Calculated properties

Crystal, Space group, System, Method, V/N [Å^3/atom], observed
Br3Cs2Rb, "I4/mmm, tetragonal", -, GGA-PBE, 48.2, -
Cl4CrCs2, "I4/mmm, tetragonal", biaxially strained by +2% in the (001) plane, SevenNet-l3i5 (machine-learned potential), 33.5, -
HfO8Si2Sn, "Imm2, orthorhombic", biaxially strained by -0.8% in the (001) plane, r²SCAN, 9.9, -
S2Se2SnZr, "P3m1, trigonal", uniaxially strained by -1% along [1-100], PET-MAD-S 1.6+D3(BJ) (machine-learned potential), 24.2, -
Sb, "Fm-3m, cubic", -, PBE+D3(BJ), 26.0, volume 24.49 Å³/atom (diffraction)
Li5Mn3Si2O10, P1, -, PBE+U, 9.1, -
orthorhombic GeS, Pnma, -, rev-vdW-DF2, 20.9, volume 20.54 Å³/atom (diffraction)
MnFePt2Ni4, C2/m, -, MACE-MPA-0 (machine-learned potential), 12.7, -
BiKO6Ti2, "Amm2, orthorhombic", -, MACE-MPA-0 (machine-learned potential), 12.7, -
Y3NiO6, Cmc21, -, PBE+U, 13.4, -
CdO3Sn, "R32, rhombohedral", -, GGA-PBE, 13.5, -
CoFe, "Pm-3m, cubic", uniaxially strained by +1% along [111], LDA, 10.7, unstrained CoFe (Pm-3m): volume 11.66 Å³/atom (diffraction)
AgBi2O7Sc, "I-4m2, tetragonal", external pressure of 2.5 GPa, PW91, 15.6, -
Si2CGe, P3m1, +0.5% biaxial strain in the (0001) plane, GGA-PBEsol, 15.2, -
3R-Se2W, "R3m, rhombohedral", external pressure of 3 GPa, GFN1-xTB (tight binding), 17.9, Se2W (P63/mmc) at ambient pressure: volume 20.15 Å³/atom (diffraction)
AlGa5N6, "P3m1, trigonal", biaxially strained by -1.2% in the (10-10) plane, r²SCAN, 11.0, -
HfO8Si2Zr, "Pmm2, orthorhombic", -, SevenNet-l3i5 (machine-learned potential), 9.8, -
Ba2O6SnZr, "P4/mmm, tetragonal", -, r²SCAN, 14.5, -
BGaNP, "P-6m2, hexagonal", -, revPBE+D3(BJ), 14.1, -
zinc blende BP, "F-43m, cubic", uniaxially strained by -1.5% along [111], PET-OMat-S (machine-learned potential), 11.6, unstrained BP (F-43m): volume 11.77 Å³/atom (diffraction)
HS, "P41212, tetragonal", -, rev-vdW-DF2, 15.5, -
CrO6W, "P21/m, monoclinic", biaxially strained by +3% in the (001) plane, rev-vdW-DF2, 12.4, -
B2Re, "Pmmn, orthorhombic", -, PET-OMat-S (machine-learned potential), 9.2, B2Re (P63/mmc): volume 9.08 Å³/atom (diffraction)
ordered Sn0.5Si0.5O2, "Imm2, orthorhombic", external pressure of 7.5 GPa, GGA-PBE, 17.2, -